{"compound": "Sn3CdZnO8", "space_group": "Cm, No. 8", "method": "PBEsol", "computed band gap Eg [eV]": 1.23}
{"compound": "SnNi2In", "space_group": "P4/mmm, No. 123", "method": "HSE06", "computed band gap Eg [eV]": 0.00}
{"compound": "wurtzite CdSe", "space_group": "P6_3mc, No. 186", "system": "uniaxial [11-20] strain of +1.5%, laterally clamped", "method": "TPSS", "computed band gap Eg [eV]": 0.78, "measured": "unstrained CdSe (P63mc): band gap = 1.74 eV (300 K)"}
{"compound": "SnCdAu2S3Se", "space_group": "Cm, No. 8", "system": "same cell size and shape as Ag2CdSnS3Se", "method": "optB86b-vdW", "computed band gap Eg [eV]": 0.16}
{"compound": "Sn2ZrHfS8", "space_group": "C2/m, No. 12", "method": "HISS", "computed band gap Eg [eV]": 1.16}
{"compound": "Ga2Se2Te", "space_group": "I41md", "system": "-3% uniaxial strain along [001]", "method": "LDA", "remark": "doubtful: the result may owe much to the strain of another method's geometry", "computed band gap Eg [eV]": 1.59}
{"compound": "MoWS4", "space_group": "P-6m2, No. 187", "system": "under uniaxial strain of -2% in the [11-20] direction", "method": "rev-vdW-DF2", "computed band gap Eg [eV]": 0.90, "measured": "unstrained MoWS4 (alloy, P63/mmc): band gap = 1.4 eV (photoluminescence at ambient conditions)"}
{"compound": "Sc2ZnGeO6", "space_group": "R3", "system": "+3.6% shear strain between [11-20] and [1-100]", "method": "vdW-DF3-opt1", "computed band gap Eg [eV]": 3.42}
{"compound": "NiPd3Fe2", "space_group": "C2/m, No. 12", "method": "SOGGA11", "computed band gap Eg [eV]": 0.00}
{"compound": "B3 MgTe", "method": "evGW0@r2SCAN", "computed band gap Eg [eV]": 4.11, "measured": "band gap = 3.6 eV"}
{"compound": "SiGe9", "space_group": "I-4m2, No. 119", "system": "under uniaxial strain of -1.6% in the [110] direction", "method": "HSE06", "computed band gap Eg [eV]": 0.82}
{"compound": "Ga2GeTe", "space_group": "I-42d, No. 122", "system": "under an applied pressure of 4 GPa", "method": "LDA", "computed band gap Eg [eV]": 0.70}